DFT results

A neutral Se antisite on the S site in Hf3SSe5 (P3m1) (36-atom simulation cell) was studied in PBE+D3(BJ), where its theoretical largest energy gap near the Fermi level equals 0.236 eV and its theoretical energy of the lowest unoccupied state relative to the highest occupied state equals 0.236 eV. Within GGA-PBE, the (11-20) facet of ordered Ga0.5Al0.5P (R3m) (5.8-Å-thick slab) is found to have an electron affinity of 5.0 eV. The (10-10) facet of TiCrAlC (P-3m1) (5.1-Å-thick slab) was studied in GGA-PBE (remark: doubtful), where its work function Φ equals 4.3 eV. Within GGA-PBEsol, the (100) facet of WIrO4 (P-421m) (4.6-Å-thick slab) is found to have a theoretical energy gap of 0.0 eV. Within GGA-PBE, a neutral Ge antisite on the Si site (site 2 of 2) in ordered Ge0.25Si0.75O2 (Cmmm) (24-atom supercell, elemental reference states) is found to have an energy of formation of 3.0 eV. Within SevenNet-l3i5 (machine-learned potential), the (11-20) facet of ordered FeSe0.5Te0.5 (P-6m2) (4.0-Å-thick slab) is found to have a surface energy per unit area of 0.5 J m⁻². Within LDA, the (100) facet of ordered Sn0.5Si0.5O2 (Pmn21) (4.4-Å-thick slab) is found to have a surface energy per unit area of 2.2 J m⁻². rutile titanium dioxide (P42/mnm) was studied in r2SCAN+D3(BJ)-ATM, where its average volume per atom equals 10 Å³ per atom. Measurements on it find a volume of 10.38 Å³/atom (diffraction). AuNiSn (I4/mmm) was studied in r²SCAN, where its lattice constant a equals 4.064 Å, its lattice parameter c equals 12.56 Å, its mass per unit volume equals 11.98 g/cm3, its mean nearest-neighbour (NN) spacing equals 2.680 Å and its smallest interatomic separation equals 2.662 Å. Within GGA-PBE, the (010) facet of PtAuSn8 (C222) (11.8-Å-thick slab) is found to have a surface energy per unit area of 0.3 J m⁻². A (001) film of HfC (about 12 Å thick, with V for the outermost Hf) was studied in GGA-PBE, where its work function Φ equals 4.5 eV. A neutral Al vacancy in ZnCdGaAl3O8 (R3m) (28-atom cell, from the pure elements) was studied in SevenNet-0 (machine-learned potential), where its energy of formation equals 11.1 eV. Ag incorporated on the Ru sublattice in TiNbRu2 (Fm-3m) (1 out of 16) was studied in LDA (remark: doubtful: it includes the strain energy of another functional's geometry), where its substitution energy equals 1.6 eV. Within SevenNet-0 (machine-learned potential), a neutral vacant O site (site 2 of 2) in zinc metastannate (ZnSnO3) (R32) (40-atom supercell, elemental reference states) is found to have an energy of formation of 3.6 eV. Mn incorporated on the Ni sublattice in CoNiSi (F-43m) (1 out of 8) was studied in GGA-PBEsol, where its lattice constant a equals 5.292 Å, its average nearest-neighbor distance at the 8-coordinate dopant site equals 2.276 Å and its volume change per atom equals -0.356 %. Bi substituting for Ge (site 1 of 2) in Si3CGe2 (P3m1) (1 in 8) was studied in GGA-PBE, where its mean density of states in a window of roughly ±0.4 eV centred on E_F equals 0.181 states/eV per atom. Within GGA-PBE, a neutral monovacancy in germanium (Ge) (R-3m) ((111)-oriented, in-plane biaxial strain of +1.6%, supercell size 32 atoms) is found to have a theoretical energy of the lowest unoccupied state relative to the highest occupied state of 0.000 eV. Within GGA-PBE, a (101)-oriented film of zinc thiogallate (ZnGa2S4) (thickness: approx. 9 Å, indexing: ordered cell) is found to have an ionization energy of 6.3 eV. Within PBE+D3(BJ), TaSnS4 (P2/m) is found to have an E_form of -0.8 eV atom⁻¹. Be2SiGeAs4 (I-4) was studied in GGA-PBE, where its lattice constant a equals 5.414 Å and its lattice parameter c equals 10.86 Å. Within PET-OMat-S (machine-learned potential), the (110) facet of B2 cesium iodide (9.6-Å-thick slab) is found to have a surface energy per unit area of 0.1 J m⁻². A neutral Ge vacancy (site 7 of 7) in Sn2SiGe7 (Cm) (30-atom cell, from the pure elements) was studied in GGA-PBEsol, where its energy of formation equals 2.5 eV. The (100) facet of magnesium metagermanate (MgGeO3) (C2/m) (12.4-Å-thick slab) was studied in MACE-MPA-0+D3(BJ) (machine-learned potential), where its surface energy per unit area equals 0.6 J m⁻². Hg2MgZn5S4Te4 (P1) was studied in TPSS (remark: doubtful: it includes the strain energy of another functional's geometry), where its E_form equals -0.5 eV atom⁻¹. HfNb3O8 (Pmmm) was studied in PET-OMat-S (machine-learned potential), where its K_0 equals 216 GPa. D022 ZrAl3 (I4/mmm) was studied in LDA, where its E_form equals -0.5 eV atom⁻¹. Measurements on ZrAl3 (D023 tetragonal (tI16), I4/mmm) find a formation enthalpy of -0.5348 eV/atom (298 K, solution calorimetry in liquid Al). Within LDA, the (010) facet of ordered Hf0.5Ti0.5Si (P21/m) (5.5-Å-thick slab) is found to have a mean density of states in a window of roughly ±0.2 eV centred on E_F of 0.536 states/eV per atom. thortveitite-type magnesium pyroarsenate (C2/m) was studied in r²SCAN, where its average volume per atom equals 12 Å³ per atom. When it is measured, the volume is 11.77 Å³/atom (diffraction). TiWAl6 (P4/mmm) was studied in GGA-PBE, where its lattice constant a equals 3.820 Å and its lattice parameter c equals 8.459 Å. The (100) surface of Co2HfSi2 (I4/mmm) (3.7 Å film) was studied in GGA-PBEsol, where its work function Φ equals 4.8 eV. The (11-20) surface of B2NP (R3m) (8.7 Å film) was studied in HSE06@PBE, where its electron affinity equals 4.1 eV. The (100) facet of rutile germanium dioxide (P42/mnm) (6.7-Å-thick slab) was studied in PBE+D3(BJ), where its ionization energy equals 8.4 eV.